Mg2Pb2SeTe3 (P-4m2, tetragonal) was studied in DFT-PBEsol, where its mean electron effective mass equals 0.63 electron masses. L12 TaCo3 (Pm-3m) was studied in OFR2, where its volume equals 12 Å³ per atom. Experimentally, it has a volume of 12.36 Å³/atom (diffraction). CdAl2O4 (P-42m) (on the lattice of CdGa2O4) was studied in DFT-HSE06, where its theoretical smallest direct gap equals 3.828 eV. Within GW (G0W0 from r2SCAN), AlBNP (Pmc2_1, orthorhombic) (ε_biax = +1.5% in the (100) plane) (remark: doubtful: the pseudopotential, basis or grid may have caused an error) is found to have a theoretical smallest direct gap of 2.192 eV.